Tl2O in R-3m by PBE0 → energy of formation -0.5 eV/atom; vs expt.: formation enthalpy = -44 kcal/mol (298 K)
NaCl-type sodium iodide by PBEsol → energy of formation -1.3 eV/atom; vs expt.: formation enthalpy = -287.7 kJ/mol (compiled standard enthalpy)
NaCl-type tin telluride by PET-OMat (a learned potential that was trained on PBE), at its own relaxed structure and not DFT's → energy of formation -0.3 eV/atom; vs expt.: formation enthalpy = -60.7 kJ/mol (298 K)
Heusler AlTaNi2 by vdW-DF2 → energy of formation -0.5 eV/atom
cubic silicon diarsenide by PBE → energy of formation 0.0 eV/atom; vs expt.: SiAs2 (Pbam): formation enthalpy = -11.1 kJ/mol (298 K, direct synthesis drop calorimetry)
tetragonal Hf3Si2 in P4/mbm by AM05 → energy of formation -0.9 eV/atom
scheelite YLF by rev-vdW-DF2 → energy of formation -3.9 eV/atom
A15 trichromium silicide by MS2 → energy of formation -0.1 eV/atom; vs expt.: formation enthalpy = -33 kcal/mol (298 K)
pyrite-type ruthenium dioxide by r2SCAN+D4 → energy of formation -1.2 eV/atom; vs expt.: RuO2 (P42/mnm): formation enthalpy = -305 kJ/mol
LaNi in Cmcm by optB86b-vdW → energy of formation -0.3 eV/atom; vs expt.: formation enthalpy = -49.6 kJ/mol, or -0.257 eV/atom (298 K, high temperature calorimetry)
orthorhombic PtGd in Pnma by BLYP → energy of formation -1.4 eV/atom; vs expt.: formation enthalpy = -218.6 kJ/mol, or -1.133 eV/atom (powder, direct synthesis calorimetry)
iridarsenite (iridium diarsenide) by r2SCANh → energy of formation -0.6 eV/atom
B2 rhodium aluminide in Pm-3m by rVV10 → energy of formation -1.0 eV/atom; vs expt.: formation enthalpy = -212.7 kJ/mol (powder, direct synthesis calorimetry)
monoclinic dithallium tritelluride in Cc by PBE+D3 (remark: D3 may have made this false) → energy of formation -0.2 eV/atom; vs expt.: Tl2Te3 (C2/c): formation enthalpy = -90.2 kJ/mol (at 298 K, by electromotive force measurements)
CeNi2Al3 in P6/mmm by r2SCAN+rVV10 → energy of formation -0.6 eV/atom
LBO (lithium triborate) by PET-MAD (a learned potential that was trained on r2SCAN), at its own relaxed structure and not DFT's → energy of formation -2.6 eV/atom; vs expt.: formation enthalpy = -2335.9 kJ/mol (orthorhombic, 298 K)